First-principles data

Sc₂B₃C₃ (space group P6₃/mcm) was studied in r2SCAN, where its net magnetic moment equals 0.00 μB per atom.
LiTi₂Ta₃N₆ (space group P6₃/mcm) was studied in r2SCAN, where its volume equals 9.8 Å³ per atom.
Within r²SCAN+rVV10, the (021) surface of CsRbC2O4 (space group P21/c) is found to have a surface energy of 0.32 J/m².
CsMo14Bi4 (space group P4/mmm) was studied in r2SCAN, where its formation energy equals 0.07 eV per atom.
Interstitial H in Ca2As (space group I4/mmm) was studied in r²SCAN+rVV10, against HSE06's band edges, where its formation energy of interstitial H⁺ at the valence-band top equals -0.59 eV.
TiAu₃ (space group I4/mmm) was studied in r2SCAN, where its bulk modulus equals 159 GPa.
Cs₄AuI₃ (space group P4/mmm) was studied in r²SCAN+rVV10, where its electrons' distance to the next band at their edge equals 1.15 eV, its holes' least distance to the next band, among the states near their edge equals 0.50 eV, its hole mass in the lightest direction equals 1.26 mₑ, its hole mass in the heaviest direction equals 2.18 mₑ, its distance from the holes' edge to the other spin's equals 0.00 eV and its holes' distance to the next band at their edge equals 0.80 eV.
the (0001) Mg₂Ta₂C₃ surface (space group R3̄m) was studied in LDA, where its work function equals 3.82 eV.
Mg5Zn5Te6Se4 (space group P-4m2) was studied in HSE06, where its calculated least direct gap equals 2.18 eV, its calculated band gap with spin-orbit coupling equals 1.87 eV, its density equals 4.48 g/cm³ and its energy above competing phases equals 10 meV/atom.
Within r2SCAN, NdPdGa (space group Pnma) is found to have a density of 8.50 g/cm³, an energy above competing phases of -30 meV/atom and a states at Fermi level of 0.58 per eV per atom.
PtCu (space group P-6m2) was studied in PBEsol, where its bulk modulus equals 228 GPa.
CuGa3As2Se2 (space group P-4m2) was studied in the study of doping limits (r²SCAN, against HSE06's band edges), where its n-type doping limit below the conduction-band bottom equals 0.07 eV and its p-type doping limit above the valence-band top equals -0.11 eV.
Sc₂Hf₄Ta₂C₇ (space group P3̄m1) was studied in r2SCAN, where its net magnetic moment equals 0.00 μB per atom.
Ti10C9N (space group P4/m) was studied in r2SCAN, where its net magnetic moment equals 0.00 μB per atom.
CdSe (space group C2/m) (non-spin-polarized) was studied in HSE06, where its volume equals 23.1 Å³ per atom. When CdSe (P63mc) is measured, the volume is 28.05 Å³/atom (diffraction).
Within r2SCAN, YTa₄C₅ (space group I4/m) is found to have a bulk modulus of 288 GPa.
MgBr2 (space group P42/nmc) was studied in r²SCAN+rVV10, where its volume equals 30.9 Å³ per atom.
Within r2SCAN, NaCa3CoO6 (space group R-3c) is found to have a volume of 11.7 Å³ per atom.
beta-Ga₂O₃ (element: O) was studied in r2SCAN, where its mean screening shift of O 1s equals 1.89 eV.
Within r2SCAN, Ag₃InF₆ (space group R3̄) is found to have an electronic permittivity by r2SCAN of 3.07.
Within r²SCAN+U, layered LiFeO2 (space group R-3m) is found to have a net magnetic moment of 0.00 μB per atom.
orthorhombic SrNbO₃ was studied in r2SCAN, where its net magnetic moment equals 0.00 μB per atom.
Within r2SCAN, Ag2CdSiO4 (space group Pc) is found to have a volume of 14.1 Å³ per atom.
Within a fit to the RPA's screening (on r²SCAN's bands), RaWS4 (space group P4/nbm) is found to have an inverse range of the screening of 1.18 Å⁻¹.